Simulation summary

- CsTmZnSe3 [Cmcm]: r2SCAN+rVV10 formation enthalpy -1.65 eV per atom
- luzonite-type InGa₃As₄: G0W0 with spin-orbit coupling theoretical band gap 0.93 eV [expt.: In0.25Ga0.75As (alloy, F-43m): band gap 1.18 eV (film, strained on GaAs, optical measurement)]
- BiCrO₃ (bismuth chromite) [Pnma, orthorhombic]: DFT-r2SCAN largest site-resolved magnetic moment 2.38 μ_B, saturation magnetic polarisation Js 0.00 T, magnetic energy difference ΔE = E_other − EFM (lowest-energy other order) -39 meV per magnetic atom [expt.: BiCrO3 (C2/c): saturation moment per atom 0.01 μB (in a saturating field, approximate weak net moment of antiferromagnet, below 120 K); BiCrO3 (C2/c): ordered moment 2.55 μB (for Cr, by neutron diffraction)]
- (021)-oriented Sr₈V₆O₁₉ surface [C2/m, monoclinic]: DFT-r2SCAN surface formation energy 1.04 J/m2